Simulation summary

We ran PBE+D3(BJ) on VNbSe4 in No. 187 and found that its D(E) averaged from about 0.2 eV below to about 0.2 eV above EF is 0.581 states/eV per atom, its spin polarization near the Fermi level is -17.54 % and its largest on-site spin moment is 0.897 Bohr magnetons. When VTaO5 in No. 10 ((001) plane strained biaxially by +3%, remaining dimensions unchanged) is calculated with GGA-PBE (remark: doubtful), the electron effective mass m* is 1.32 m0. We ran r²SCAN on AlNaCs2Cl6 in No. 225 and found that its volume per atom is 27.1 Å^3/atom. We ran MACE-MPA-0 (machine-learned potential) on Co2Fe4Mn in No. 42 (-0.8% (001) biaxial strain) and found that its volume per atom is 11.4 Å^3/atom. We ran GGA-PBEsol on wurtzite AlSb in P63mc (-1% biaxial strain in the (11-20) plane) and found that its strain perpendicular to the (11-20) plane is 0.717 %. When a sheet of SnCl2 (on the lattice of PbCl2) is calculated with GGA-PBE, the mean nearest-neighbour distance is 2.908 Å, the thickness t measured between outermost atomic centres is 2.859 Å and the average distance from the Sn site to its 6 nearest neighbors is 2.908 Å. When half-Heusler PtHfGe in No. 216 is calculated with PW91, the volume per atom is 19.7 Å^3/atom. We ran GGA-PBE on Nb in Im-3m and found that its bulk modulus is 176 GPa. When it is measured, the bulk modulus is 173.03 GPa (low-temperature limit). When NiPtSi2 in No. 26 (-1.5% (100) biaxial strain) is calculated with GGA-PBE, the D(E) averaged from about 0.2 eV below to about 0.2 eV above EF is 0.237 states/eV per atom, the ΔE vs. the undeformed cell is 4.540 meV atom⁻¹ and the mean biaxial stress (tension positive) is -3.542 GPa. We ran GGA-PBE on an isolated sheet of SnTiS4 (using the ZrSnS4 cell parameters) (remark: without LO-TO splitting) and found that its maximum zone-center phonon frequency (no LO-TO splitting) is 326 cm^-1. We ran LDA on MgGeO2 in Cmc21 (+0.75% uniaxial strain along [010]) and found that its electron effective mass m* is 0.40 m0. We ran MACE-MPA-0 (machine-learned potential) on KYS2 in R-3m and found that its volume per atom is 26.3 Å^3/atom. Measurements on KYS2 (R-3m) find a volume of 25.54 Å³/atom (293 K, diffraction). We ran PBE+D3(BJ) on NiSbTe4 in No. 10 (+1.6% strain along [100], no Poisson relaxation) and found that its D(E) averaged from about 0.2 eV below to about 0.2 eV above EF is 0.599 states/eV per atom. We ran SevenNet-l3i5 (machine-learned potential) on Al5As2Sb3 in No. 119 (+0.5% (001) biaxial strain) (remark: without LO-TO splitting) and found that its maximum zone-center phonon frequency (no LO-TO splitting) is 328 cm^-1. When GaAlIn2O6 in No. 146 (-2% (0001) biaxial strain) is calculated with PET-MAD-S 1.6 (machine-learned potential), the volume per atom is 10.3 Å^3/atom. When Ga4PN2Sb in No. 121 is calculated with PET-OMAD-S (machine-learned potential), the shear modulus (VRH average) is 50.37 GPa, the polycrystalline Young's modulus (Hill) is 129.1 GPa, the elastic constant C11 is 154.2 GPa, the elastic constant C12 is 80.34 GPa, the elastic constant C13 is 65.69 GPa and the elastic constant C33 is 153.3 GPa.